Computed values

compound & space group & case & measured & functional & calculated minimum direct band gap [eV] \\
\hline
layered NbLiO$_{2}$ & - & +0.5% biaxial strain in the (0001) plane & - & r2SCAN meta-GGA & 1.782 \\
SnZrO3 & Pm-3m & on the lattice of PbZrO3 & - & HSE06@PBE & 2.749 \\
ZnSiO$_{3}$ & #8 & +2% uniaxial strain along [001] & - & DFT (PBEsol) & 1.114 \\
SnCs$_{2}$ICl$_{5}$ & #107 & +3% biaxial strain in the (100) plane & - & HSE06@PBE & 2.757 \\
hexagonal CdTe & - & - & CdTe (P63mc): band gap 1.47 eV (film, UV-Vis absorption) & RPBE+D3 & 0.813 \\
alpha-AlF3 & R-3c & - & band gap 11.0 eV (approximate value) & GLLB-SC & 13.07 \\
BiYCaBaO$_{6}$ & #216 & on the lattice of BaCaYSbO6 & - & HSE06@PBE & 4.420 \\
ScGa2In3N6 & Cm & - & - & AM05 & 0.906 \\